| compound | symmetry | case | observed | functional | remark | result |
|---|---|---|---|---|---|---|
| α-quartz silicon(IV) oxide | - | - | - | PBEsol+D3 | doubtful: it includes the strain energy of another functional's geometry | relative total energy (C2/c phase taken as zero) -14.98 meV per atom |
| T′-lanthanum copper oxide | I4/mmm, no. 139 | uniaxial [100] strain of +1% | unstrained La2CuO4 (Cmce): volume = 13.58 Å³/atom (diffraction) | GGA-PBEsol | - | cell volume per atom 14.0 Å3/atom |
| Pt4S4Te3Se | - | sheet | - | HSE | - | computed bandgap energy 1.70 eV |
| argutite (germanium oxide) | - | uniaxial [100] strain of -1.6% | - | SevenNet-l3i5 (machine-learned potential) | - | elastic strain energy 1.368 meV per atom; stress along the uniaxial loading direction (positive for tension) -2.809 GPa |
| tetragonal Ga₅InN₈Sc₂ | P4̄2m, no. 111 | uniaxial [001] strain of -2% | - | GGA-PBEsol | - | elastic strain energy 1.770 meV per atom; stress along the uniaxial loading direction (positive for tension) -2.176 GPa |
| rhombohedral bismuth iron oxide | R3c, no. 161 | external pressure of 6 GPa | - | HSE | - | computed bandgap energy 3.22 eV |
| rhombohedral AlInO₃ | R32, no. 155 | in the InGaO₃ lattice | - | HSEsol | - | computed bandgap energy 3.35 eV |
| CuAu-ordered copper indium ditelluride | P4̄m2, no. 115 | external pressure of 2 GPa | CuInTe2 (I-42d) at ambient pressure: volume = 29.33 Å³/atom (diffraction) | revPBE+D3(BJ) | - | cell volume per atom 28.5 Å3/atom |
| tetragonal Cd₂Mg₃O₅ | I4/mmm, no. 139 | - | - | PBEsol+U | - | electron band mass 0.23 m₀ |
| Ag2TaNbO6 | R3 | +2% biaxial strain in the (0001) plane | - | HSE06@PBE | - | computed bandgap energy 3.78 eV |
| Ba2ZrTiO6 | P4/mmm | +0.75% uniaxial strain along [110] | - | GGA-PBEsol | - | elastic strain energy 0.579 meV per atom; stress along the uniaxial loading direction (positive for tension) 1.918 GPa |
| rhombohedral INa₃S | R3m, no. 160 | - | - | r2SCAN+D3(BJ) | - | cell volume per atom 28.3 Å3/atom |
| monoclinic BiBr₂SbSe₂ | P2₁/m, no. 11 | in the BiSbSe₂I₂ lattice | - | HSE | - | computed bandgap energy 1.89 eV |
| Cr6Co16Ge7 | Fm-3m | - | - | GGA-PBE | - | formation energy per atom 0.04 eV atom⁻¹ |
| monoclinic NbO₁₀Ta₂V | Pm, no. 6 | uniaxial [001] strain of +0.75% | - | SCAN | - | computed bandgap energy 1.76 eV |
| trigonal PtRhRu₂ | P3m1, no. 156 | - | - | GGA-PBEsol | - | lattice parameter along the a axis 2.706 angstrom; c 17.49 angstrom; density 14.98 g/cm3; avg. NN distance r_NN 2.646 angstrom |